Calculated properties

Q: What does PBEsol give for hcp cadmium in P6_3/mmc?
A: The volume per atom is 21 Å³/atom.
Experiment gives it a volume of 21.59 Å³/atom (diffraction).

Task: estimate the r²SCAN result for CsCl-type MgSc.
Answer: volume per atom 23 Å³/atom

Q: What does PBEsol give for zinc-blende BeSe in F-43m (at 8 GPa)?
A: The volume per atom is 15 Å³/atom.

Task: estimate the revTPSS result for 2H-ScCuO2 in P63/mmc.
Answer: volume per atom 13 Å³/atom
When it is measured, the volume is 12.74 Å³/atom (290 K, diffraction).

Q: What does SevenNet-0 (machine-learned potential) give for CrB-type calcium monosilicide?
A: The volume per atom is 24 Å³/atom.
In experiments on CaSi (Cmcm), the volume is 24.22 Å³/atom (diffraction).

Task: estimate the LDA result for Zr2Ir in I4/mcm.
Answer: volume per atom 19 Å³/atom

Task: estimate the PBE result for RuIr in P4/mmm.
Answer: volume per atom 14 Å³/atom

Q: What does r²SCAN give for β-tin?
A: The volume per atom is 28 Å³/atom.
In the lab, it shows a volume of 27.06 Å³/atom (298 K, diffraction).